We ran PBEsol on InAl2BN4 (P-42m) (-1% uniaxial strain along [001]) and found that its m_e* is 0.27 m0.
When YAlN2 (P4/nmm) is calculated with r2SCAN, the harmonic average of the effective mass of holes over crystal directions is 0.437 m0.
When Ti2CN (R-3m, #166) is calculated with PBEsol, the calculated density is 5.272 g/cm^3, the ⟨d_NN⟩ is 2.123 Å, the a is 3.002 Å, the c lattice constant is 14.74 Å and the average Ti-site bond length (6 nearest neighbors) is 2.124 Å.
We ran PET-OMAD-S (machine-learned potential) on Ni3Si (Pm-3m) and found that its longitudinal acoustic velocity (polycrystalline average) is 6.854 km/s, its polycrystalline shear wave velocity is 3.646 km/s and its Debye temperature (elastic) is 556.1 K.
We ran PBEsol on rutile-type RhO2 ((110) biaxial strain, ε = -1.5%) and found that its atomic volume is 10.0 Å^3/atom.
When zircon LuVO4 is calculated with PBEsol, the m_e* is 1.09 m0.
We ran r2SCAN on MoSiAs (P4/nmm, #129) and found that its E_f is -0.26 eV/atom.
When SrCd2Sb2 (strontium cadmium antimonide) (P-3m1, #164) is calculated with PBE, the atomic volume is 31.5 Å^3/atom. Experimentally, SrCd2Sb2 (P-3m1) has a volume of 30.04 Å³/atom (diffraction).